DFT results

crystal & space group & case & experimental value & method & remark & ω_max(Γ) [cm-1] \\
\hline
tetragonal Al4CoIr & P4/mmm, tetragonal & - & - & DFT-r2SCAN & without LO-TO splitting & 424 \\
α-Sn & Fd-3m & at 3 GPa & Sn (diamond cubic (alpha-Sn), Fd-3m): highest zone-centre phonon 198 cm⁻¹ (film, 300 K, Raman spectroscopy) & RPBE & without LO-TO splitting & 187 \\
InSbSe3 & R3m & -1.5% biaxial strain in the (0001) plane & - & r2SCAN+D3(BJ) & without LO-TO splitting & 219 \\
wurtzite aluminum arsenide & - & - & AlAs (zinc blende, F-43m): highest zone-centre phonon 363 cm⁻¹ (Raman) & DFT-PBEsol & without LO-TO splitting & 357 \\
cubic CuEu & Pm-3m, cubic & - & - & PET-OMat-S (machine-learned potential) & without LO-TO splitting & 114 \\
monoclinic Mo4Se5Te3 & Pm, monoclinic & - & - & SevenNet-0+D3(BJ) (machine-learned potential) & without LO-TO splitting & 319 \\
tetragonal Ca4PBiO & I4mm, tetragonal & -0.5% equibiaxial strain in (100) & - & DFT-PBE & without LO-TO splitting & 366 \\
rutile titanium dioxide & - & - & highest zone-centre phonon 826 cm⁻¹ (rutile, Raman-active B2g mode) & r2SCAN+D3(BJ) & without LO-TO splitting & 821 \\
Ta3NbC3Si & Immm & - & - & PET-OMAD-S (machine-learned potential) & without LO-TO splitting & 696 \\
rock salt lead sulfide & - & - & highest zone-centre phonon 65 cm⁻¹ (at 300 K) & DFT-PBE & without LO-TO splitting & 36 \\
CrOBr (chromium oxybromide) & - & freestanding sheet, with the lattice vectors of CrOCl & - & DFT-r2SCAN & without LO-TO splitting & 623 \\
rhombohedral GaIn3SbP3 & R3m, rhombohedral & -1% equibiaxial strain in (0001) & - & DFT-r2SCAN & without LO-TO splitting & 316 \\
rutile hafnium oxide & P4_2/mnm, tetragonal & - & HfO2 (monoclinic, P21/c): highest zone-centre phonon 774 cm⁻¹ (highest Raman-active mode, Raman spectroscopy) & DFT-PBEsol & without LO-TO splitting & 787 \\
tetragonal barium titanate & P4mm, tetragonal & +1.5% equibiaxial strain in (100) & unstrained BaTiO3 (P4mm): highest zone-centre phonon 515 cm⁻¹ (single crystal, Raman) & rigid-ion Morse (force field) & doubtful; without LO-TO splitting & 644 \\
monoclinic sodium nickel oxide & - & - & - & MACE-MPA-0 (machine-learned potential) & without LO-TO splitting & 486 \\
Na4BN2Cl & P4/mmm & - & - & PET-OMat-S (machine-learned potential) & without LO-TO splitting & 1604 \\
MgCd2ZnS4 & Pm & - & - & PET-OMat-S (machine-learned potential) & without LO-TO splitting & 323 \\
half-Heusler NiScSb & - & - & - & DFT-r2SCAN & without LO-TO splitting & 244 \\
γ-copper(I) bromide & - & - & highest zone-centre phonon 138 cm⁻¹ (single crystal, 80 K, Raman) & DFT (LDA) & without LO-TO splitting & 162 \\
cristobalite-type BPO4 & I-4 & -1.5% uniaxial strain along [110] & - & DFT-r2SCAN & without LO-TO splitting & 1125 \\
trigonal Pb3Se2Te & P-3m1, trigonal & - & - & DFT-PBEsol & without LO-TO splitting & 142 \\
2H-germanium & - & under uniaxial strain of -1.5% in the [11-20] direction & unstrained Ge (4-layer polytype, P63/mmc): highest zone-centre phonon 299 cm⁻¹ (powder, Raman) & Tersoff (force field) & without LO-TO splitting & 339 \\
tetragonal WMgZn2O6 & I4/m, tetragonal & - & - & PET-MAD-S 1.6 (machine-learned potential) & without LO-TO splitting & 1005 \\
β-Sn3N4 & P63/m & - & - & DFT (LDA) & without LO-TO splitting & 781 \\
cubic TiZrBa2O6 & Fm-3m, cubic & - & - & DFT-PBE & without LO-TO splitting & 749 \\
hexagonal Pd4GeSi & P-6, hexagonal & - & - & MACE-MPA-0 (machine-learned potential) & without LO-TO splitting & 384 \\
InVO4 & I41/a & on the lattice of LuVO4 & unstrained InVO4 (Cmcm): highest zone-centre phonon 918 cm⁻¹ (Raman) & DFT-PBEsol & without LO-TO splitting & 796 \\
NbSe2 & - & sheet & - & DFT-PBE & without LO-TO splitting & 286 \\
Al3As2Sb & P3m1 & +1.5% biaxial strain in the (10-10) plane & - & DFT-PBEsol & without LO-TO splitting & 357 \\
A-type lanthanum oxide & - & (0001) plane strained biaxially by +1%, remaining dimensions unchanged & unstrained La2O3 (P-3m1): highest zone-centre phonon 408 cm⁻¹ (single crystal, Raman spectroscopy) & DFT-PBE & without LO-TO splitting & 420 \\
trigonal MgCd3Se2Te2 & P3m1, trigonal & - & - & SevenNet-l3i5+D3(BJ) (machine-learned potential) & without LO-TO splitting & 253 \\
hexagonal SnSiO4 & P-6m2, hexagonal & - & - & SevenNet-0+D3(BJ) (machine-learned potential) & without LO-TO splitting & 1175 \\